Computed values

- silicon(IV) oxide (SiO$_2$) (P2$_1$2$_1$2$_1$), (010) biaxial strain, ε = +1%: DFT-HSE06 calculated band gap 7.5 eV; vs lab value: unstrained SiO2 (phase not stated): band gap 9.0 eV (indirect)
- Zr$_2$PdMn$_3$Al$_2$ (P3m1), ferromagnetic configuration: DFT (LDA) calculated band gap 0.0 eV
- CrAl (Fd$\bar{3}$m), (110) biaxial strain, ε = +1.5%: HISS calculated band gap 0.4 eV
- ZrFePd2 (I4/mmm): DFT-r2SCAN calculated band gap 0.0 eV
- BeZnSiGeAs$_4$ (P1): PBEsol+D3(BJ) calculated band gap 0.7 eV
- carbon bisulfide (CS$_2$) (P4$_2$/mnm), at 1.5 gigapascals: HSE06+D3 calculated band gap 3.5 eV
- m-gallium monotelluride: rev-vdW-DF2 calculated band gap 0.6 eV; vs lab value: band gap 1.66 eV (monoclinic layered, photoluminescence)
- Zr$_2$GeC MAX phase (P6$_3$/mmc), (0001) biaxial strain, ε = +1.5%: DFT-r2SCAN calculated band gap 0.0 eV
- dialuminum tritelluride (Al$_2$Te$_3$) (I4$_1$md), uniaxial strain ∥ [110]: +1.2%: GLLB-SC calculated band gap 3.0 eV; vs lab value: unstrained Al2Te3 (phase not stated): band gap 2.4 eV
- Ag$_5$Si (Amm2): optB86b-vdW calculated band gap 0.0 eV
- Mn14CrCo (P4/mmm): r2SCAN-L calculated band gap 0.0 eV
- Co6CuAg (Pmm2), at 10 GPa: DFT-r2SCAN calculated band gap 0.0 eV
- MgZn5S6 (P3m1): PBE0@PBE calculated band gap 4.2 eV
- C$_{11}$H$_8$BrN$_3$O (P$\bar{1}$), at 2 gigapascals: r2SCAN+rVV10 calculated band gap 2.3 eV
- Cu$_5$Ge (R32): DFT (LDA) calculated band gap 0.0 eV
- dizirconium silicide (Zr$_2$Si) (I4/mcm): HSE12s calculated band gap 0.0 eV; vs lab value: band gap 0 eV (tetragonal, metallic, no gap)